DFT results

- Sr2AuCu (No. 11), (010) face, 6.7 Å film: hybrid DFT (HSE06) theoretical band gap 0.00 eV
- HfTi5V2N4 (No. 6), Va_Ti⁰ center (site 3 of 5), 36-atom cell: rev-vdW-DF2 density of states within about 0.4 eV of the Fermi level 0.633 states/eV per atom
- ZrNb2N3 (R32), C substituting for N, 4.17% C: DFT (PBEsol) density of states within about 0.4 eV of the Fermi level 0.341 states/eV per atom
- MgNiO3 (No. 148): TM (remark: doubtful) mean electron mass 4.39 electron masses
- Pt9Sn2Sb (No. 123), Ir_Pt center (site 2 of 4), 1 in 18: DFT (PBEsol) lattice constant a 4.020 Å, lattice constant c 11.98 Å, mean distance from the doped site to its 12 nearest neighbours 2.818 Å, change in volume per atom -0.341 %
- VCo7 (No. 225), Va_V⁰ center, 32-atom cell, Co-rich: DFT (PBEsol) (remark: doubtful) defect formation energy 2.25 eV
- GaS (No. 166): HSE06+D3(BJ) theoretical widest gap near the Fermi level 2.437 eV, theoretical gap between filled and empty levels 2.437 eV [expt.: GaS (3-layer polytype, R-3m): band gap = 2.55 eV (film, room-temperature photoluminescence)]
- BaSr2Pd (Cmcm), (001) surface, 20.7 Å film: WC work function 2.48 eV
- CaSn2Se3 (No. 12): OFR2 (remark: doubtful) mean electron mass 0.18 electron masses
- Bi2Se3O10 (No. 15), P_Bi center, 1 in 4: hybrid DFT (HSE06) theoretical widest gap near the Fermi level 4.611 eV, theoretical gap between filled and empty levels 4.611 eV
- CsCl-type RuSi (No. 221): WC density of states within about 0.4 eV of the Fermi level 0.149 states/eV per atom
- SrAuZnSi2 (I-4m2): DFT (r2SCAN) density of states within about 0.4 eV of the Fermi level 0.218 states/eV per atom
- SrRu2GeP (I4mm), Ca substituting for Sr, 11.1% Ca: hybrid DFT (HSE06) density of states within about 0.4 eV of the Fermi level 0.322 states/eV per atom
- Pd8Zn3P2 (No. 65), (010) face, 12.7 Å film: BEEF-vdW work function 5.30 eV
- Ca2Bi2O7 (Imma), Sb substituting for Bi (site 1 of 2), 1 in 8: DFT (PBEsol) substitution energy -2.23 eV
- Co2Pd (P-62m), (10-10) surface, 7.8 Å film: hybrid DFT (HSE06) work function 4.31 eV
- AgRhF5 (C2/c), neutral F vacancy (site 2 of 3), 28-atom cell, from the pure elements: DFT (PBEsol) defect formation energy 2.79 eV
- Ti6Ta2Mo (No. 147), (11-20) face, 11.8 Å film: DFT (r2SCAN) surface energy 2.25 J/m²
- In2Ga4Te5Se, Va_Te⁰ center (site 5 of 5) in a sheet, 36-atom cell, from the pure elements: hybrid DFT (HSE06) defect formation energy 2.53 eV
- Ga5N4As (No. 160), O_i⁰ center, 30-atom cell, from the pure elements: DFT (r2SCAN) (remark: doubtful: a reported test of magnetic order or of stability may not show what is said of it) defect formation energy -1.33 eV
- Ca4PoTe3 (Pm-3m): GAM theoretical band gap 1.62 eV
- CoCu5Al (I4mm), (100) surface, 6.5 Å film: hybrid DFT (HSE06) density of states within about 0.2 eV of the Fermi level 0.222 states/eV per atom, spin polarisation near the Fermi level -9.00 %, largest spin moment on one atom 2.227 μB
- Rb2RuCl5Br (No. 107), (100) face, 7.0 Å film: DFT (r2SCAN) (remark: doubtful: the reference from which the result counts may be unsound) surface energy 0.11 J/m²
- tetragonal perovskite SrHfO3, Au_Hf center, 1 in 8: HSE12s theoretical widest gap near the Fermi level 1.918 eV, theoretical gap between filled and empty levels 1.214 eV, net spin moment of the cell 1 μB, largest spin moment on one atom 0.440 μB [expt.: undoped SrHfO3 (cubic perovskite, Pm-3m): band gap = 6.1 eV]